DFT results

Task: estimate the HSE06+D3(BJ) result for VTaO5 [Pm].
Answer: calculated smallest direct gap 2.631 eV

Q: What does GGA-PBEsol give for GeSi3 [P2/m] (+2.4% (001) biaxial strain)?
A: The volume is 21.5 Å³ per atom.

Task: estimate the PET-OMat-S (machine-learned potential) result for ScAlO3 [R3c] (+1.6% biaxial strain in the (0001) plane).
Answer: energy relative to the unstrained cell 7.232 meV/atom and mean in-plane stress, positive in tension 6.983 GPa

Task: estimate the GGA-PBEsol result for CdGePAs [R3m] (-3% uniaxial strain along [0001]).
Answer: mean transverse strain 0.982 %

Task: estimate the GGA-PBEsol result for VTi3O6 [R3] (+1.5% strain applied along the [11-20] axis).
Answer: mean transverse strain -0.520 %

Task: estimate the GGA-PBEsol result for pyrochlore calcium pyroniobate (+1% (110) biaxial strain).
Answer: volume 13.0 Å³ per atom
When unstrained Ca2Nb2O7 (Fd-3m) is measured, the volume is 12.56 Å³/atom (diffraction).

Q: What does Stillinger-Weber (force field) give for Hg2Zn4Se3Te3 [P3m1]?
A: The lowest optical phonon at the zone centre (negative if imaginary) is 25.14 cm⁻¹.

Q: What does r²SCAN give for alpha-quartz silicon(IV) oxide [P3221]?
A: The formation energy is -3.02 eV per atom.
Experiment gives SiO2 (P3221) a formation enthalpy of -910.7 kJ/mol (alpha quartz, single crystal, 298.15 K).

Task: estimate the GGA-PBE result for Fe3NiSb3As5 [Pm] (remark: doubtful: the average over energy may be far from the value at the Fermi level itself, and can even change the other way).
Answer: density of states within about 0.4 eV of the Fermi level 0.444 states/eV per atom

Task: estimate the rev-vdW-DF2 result for Li2HCl [R-3m] (+3% uniaxial strain along [1-100]).
Answer: volume 13.3 Å³ per atom

Q: What does r²SCAN give for Re2AuLiO8 [I-4] (remark: doubtful)?
A: The hole mass (harmonic mean over directions) is 2.744 m_e.

Task: estimate the PET-MAD-S 1.6 (machine-learned potential) result for zinc blende SiGe ((110) in-plane biaxial strain of +3.6%, no out-of-plane cell relaxation) (remark: without LO-TO splitting).
Answer: highest zone-center phonon frequency 391 cm⁻¹
Measurements on Si0.5Ge0.5 (diamond-type random alloy, Fd-3m) find a highest zone-centre phonon of 490 cm⁻¹ (film, 300 K, Raman scattering).